Simulation summary

crystal	symmetry	case	method	remark	result	expt.
Nb<sub>2</sub>V<sub>2</sub>Au<sub>3</sub>	P3m1	-	PBEsol	not the ground state; doubtful: two programs disagree under PBEsol	largest single-site spin moment (m<sub>max</sub>) 0.953 μ_B	-
NiRhF<sub>6</sub>	R-3	+2.4% biaxial strain in the (0001) plane, other dimensions held	r2SCAN	-	largest single-site spin moment (m<sub>max</sub>) 1.802 μ_B; energy difference ΔE with respect to the unstrained lattice 3.276 meV/atom; average in-plane normal stress (+ tensile, − compressive) 1.734 GPa	-
CoO	Cmc2<sub>1</sub>	-	OFR2	-	largest single-site spin moment (m<sub>max</sub>) 2.209 μ_B	CoO (NaCl type): ordered moment 3.8 μB (for Co, low temperature, type 2 structure, moment 11.5 deg from [001], neutron diffraction)
MoWOF<sub>8</sub>	Cm	-	TM	-	largest single-site spin moment (m<sub>max</sub>) 1.390 μ_B	-
Mn<sub>2</sub>CoAl	F-43m	-3% biaxial strain in the (110) plane	PBEsol	doubtful	largest single-site spin moment (m<sub>max</sub>) 2.200 μ_B; energy difference ΔE with respect to the unstrained lattice 29.35 meV/atom; average in-plane normal stress (+ tensile, − compressive) -14.91 GPa	-
1T-Gd<sub>2</sub>CCl<sub>2</sub>	-	-	rVV10	-	largest single-site spin moment (m<sub>max</sub>) 6.930 μ_B	-
CaLa<sub>2</sub>VO<sub>6</sub>	R-3	-	MS-PBEl	-	largest single-site spin moment (m<sub>max</sub>) 0.928 μ_B	-
CoAs2O6	P-31m	-	r2SCAN	not the ground state	largest single-site spin moment (m<sub>max</sub>) 2.699 μ_B	ordered moment 2.66 μB (for Co, low-temperature neutron powder diffraction)